{"formula": "Be3ZnPo4", "sg": "I-42m", "xc": "r2SCAN", "calculated band gap [eV]": 1.58}
{"formula": "AlOI", "sg": "Pmmn, #59", "xc": "HSE06", "calculated band gap [eV]": 3.11}
{"formula": "AlHfOs2", "sg": "Fm-3m, #225", "xc": "r2SCAN", "calculated band gap [eV]": 0.00}
{"formula": "Zn2AsPSe6", "sg": "P31m, #157", "xc": "rev-vdW-DF2", "calculated band gap [eV]": 0.60}
{"formula": "CsBF4", "sg": "I41/amd", "xc": "r2SCAN", "calculated band gap [eV]": 8.83}
{"formula": "Na2GeSeCl2", "sg": "Pmn21, #31", "xc": "r2SCAN+rVV10", "calculated band gap [eV]": 0.87}
{"formula": "cubic TiBaO3", "sg": "Pm-3m, #221", "xc": "r2SCAN+rVV10", "calculated band gap [eV]": 2.19, "lab value": "band gap = 3.41 eV (thermal gap from high-temperature equilibrium conductivity (above 600 C), conductivity minimum vs PO2)"}
{"formula": "ordered SnTe0.25Se0.75", "sg": "Pm, #6", "xc": "vdW-DF3-opt2", "calculated band gap [eV]": 0.44}
{"formula": "rhombohedral PbCsF3", "xc": "G0W0 with spin-orbit coupling", "calculated band gap [eV]": 5.21}
{"formula": "Ti2ScNaO6", "sg": "Pmc21, #26", "xc": "HSE06", "calculated band gap [eV]": 4.51}
{"formula": "Bi2PbO6", "sg": "P-31m, #162", "xc": "r2SCAN+rVV10", "calculated band gap [eV]": 0.70, "lab value": "optical gap = 1.92 eV (PbSb2O6 type, diffuse reflectance)"}
{"formula": "Mo2ZnLi2N4", "sg": "P31m, #157", "xc": "HSE06", "calculated band gap [eV]": 0.71}
{"formula": "AlB", "sg": "P63/mmc, #194", "xc": "r2SCANh", "calculated band gap [eV]": 0.00}
{"formula": "SrCsI3", "sg": "R-3, #148", "xc": "r2SCAN+rVV10", "calculated band gap [eV]": 4.47}
{"formula": "rhombohedral KIO3", "sg": "R3m", "xc": "DD-r2SCANH with spin-orbit coupling", "calculated band gap [eV]": 4.62, "lab value": "KIO3 (P1): optical gap = 4.02 eV (single crystal, 298 K, optical absorption edge)"}
{"formula": "AgKO2", "sg": "Cmcm, #63", "xc": "HSE06", "calculated band gap [eV]": 2.66}
{"formula": "kyawthuite (BiSbO4)", "xc": "HSE06", "calculated band gap [eV]": 4.33}
{"formula": "SiAsH", "sg": "Cmc21, #36", "xc": "HSE06+D3", "calculated band gap [eV]": 2.72}
{"formula": "KNaCeTeO6", "sg": "R3", "xc": "r2SCAN+rVV10", "calculated band gap [eV]": 2.34}
{"formula": "CsAsO2", "sg": "Pbcm, #57", "xc": "HSE06", "calculated band gap [eV]": 5.09}
{"formula": "chalcopyrite CuGaSe2", "sg": "I-42d", "xc": "HSE06", "calculated band gap [eV]": 1.35, "lab value": "band gap = 1.66 eV (bulk sample grown by CVD)"}
{"formula": "Sn17In2", "sg": "R3, #146", "xc": "HSE06", "calculated band gap [eV]": 0.00}
{"formula": "CdCl2", "sg": "R-3m, #166", "xc": "HSE06", "calculated band gap [eV]": 4.92, "lab value": "band gap = 6.4 eV (single crystal, near-normal-incidence reflectance)"}
{"formula": "α-CrO2H", "sg": "R3m, #160", "xc": "HSE06", "calculated band gap [eV]": 4.84, "lab value": "CrO2H (phase not stated): optical gap = 3.0 eV (n-type inner layer of passive film on Cr, pH 8.5 buffer, photocurrent spectroscopy)"}